## ZnIn$_2$SnO$_6$ [P$\bar{6}$m2, #187], under an applied pressure of 5 GPa
DFT-HSE06 results
calculated band gap: 0.3 eV

## lanthanum orthotantalate [Pmn2$_1$, #31]
DFT-r2SCAN results
calculated band gap: 4.4 eV

## T2-MgAl$_2$C$_2$
HSE06@PBE results
calculated band gap: 2.5 eV

## CoRh [P4/mmm, #123]
DFT-PBE results
calculated band gap: 0.0 eV

## ordered Sn$_{0.25}$Ge$_{0.25}$Si$_{0.5}$O$_2$ [Imm2, #44]
DFT-HSE06 results
calculated band gap: 4.5 eV

## Ba₂FeSnO₆ [Fm3̄m, #225]
DFT-PBE results
calculated band gap: 0.0 eV

## Ba$_2$ZrPbO$_6$ [P4/mmm, #123], ordering with P4/mmm symmetry, 67% of pairs unlike
HSE06@PBE results
calculated band gap: 2.5 eV

## ZrSnS$_2$Se$_2$ [Cm, #8], +2.4% (100) biaxial strain, out-of-plane dimension fixed
r²SCAN+D3(BJ) results
calculated band gap: 0.0 eV

## ZnSc$_2$O$_4$ spinel
DFT-HSE06 results
calculated band gap: 4.9 eV

## Ag$_6$GeMoS$_8$ [Pm, #6]
r²SCAN+rVV10 results
calculated band gap: 0.6 eV

## ordered W$_{0.5}$Mo$_{0.5}$O$_3$, two-dimensional crystal
DFT-PBE results
calculated band gap: 1.1 eV

## GaSi2 [P-3m1]
WC results
calculated band gap: 0.0 eV

## KF [Fm-3m], +2% uniaxial strain along [001], other dimensions held
DFT-PBEsol results
calculated band gap: 6.0 eV
expt.: unstrained KF (NaCl structure, Fm-3m): band gap 11.0 eV (approximate value)

## SnSi2C3 [Cmc21]
GW (G0W0@PBE) results
calculated band gap: 3.2 eV

## Ga$_6$P$_5$As [P3m1, #156], constrained to the In$_6$P$_5$As lattice
DFT-HSE06 results
calculated band gap: 0.2 eV

## SrZrO2Se [P4/mmm]
GW (G0W0@LDA) results
calculated band gap: 3.0 eV

## HfSi5N8 [Pm]
HSE06@PBE results
calculated band gap: 4.3 eV

## cubic cesium cadmium trichloride
DFT (LDA) results
calculated band gap: 1.5 eV
expt.: CsCdCl3 (P63/mmc): optical gap 4.75 eV (optical absorption)

## cadmium metastannate [Cm, #8], +1% isotropic strain within the (100) plane
DFT-PBE results
calculated band gap: 0.3 eV
expt.: unstrained CdSnO3 (perovskite): band gap 3.0 eV

## ordered Al$_{0.5}$Ga$_{0.5}$P$_{0.5}$As$_{0.5}$ [Pmc2$_1$, #26], under an applied pressure of 2 GPa
HSE06@PBE results
remark: doubtful: the k-points may have missed a band edge, or a crossing of bands
calculated band gap: 1.8 eV

## dipotassium disulfide [P6$_3$/mmc, #194]
DFT (LDA) results
calculated band gap: 1.4 eV

## La4Zr3O12 [R-3], on the lattice of La4Ti3O12
DFT-HSE06 results
calculated band gap: 5.5 eV

## ZrO2 [P42/nmc], +1.5% uniaxial strain along [001]
GW (G0W0@PBE) results
calculated band gap: 5.6 eV
expt.: unstrained ZrO2 (tetragonal, P42/nmc): band gap 5.8 eV

## CsB$_2$C$_6$ [Amm2, #38]
WC results
calculated band gap: 0.0 eV